Simulation summary

Calculations on Rb2Y2S3O (Pm) with MS2 (remark: doubtful) yield a hole mass (harmonic mean over directions) of 0.733 m_e.

With PBEsol, we obtain for ordered Sn0.375Ge0.625 (Pm) a shortest distance from Sn to its first shell of neighbours of 2.602 Å and a longest distance from Sn to its first shell of neighbours of 2.770 Å.

With HSE06, we obtain for FeCoF4 (Cmmm) (-0.8% uniaxial strain along [010]) a largest spin moment on one atom of 3.731 μB.

Calculations on Hf3SiCN3 (P4mm) with PET-OMAD-S (machine-learned potential) yield a lowest optical phonon at the zone centre (negative if imaginary) of -327.7 cm⁻¹.

With PBEsol, we obtain for SrTiN2 (P4/nmm) (at 15 GPa) (remark: doubtful) a mean electron effective mass of 0.17 m_e.

With PBE, we obtain for ordered Cd0.5Zn0.5Se (R3m) a calculated smallest direct gap of 0.600 eV. Experiment gives Cd0.5Zn0.5Se (alloy, F-43m) a band gap of 2.1 eV (experimental value quoted from Adachi's 2009 compilation).

Calculations on GaVO4 (gallium vanadate) (Pmc21) (-3% biaxial strain in the (001) plane, other dimensions held) with PET-MAD-S 1.6 (machine-learned potential) yield an energy relative to the unstrained cell of 20.98 meV/atom and a mean in-plane stress, positive in tension of -11.28 GPa.

With PBE, we obtain for B2 CoFe a formation energy of -0.07 eV/atom.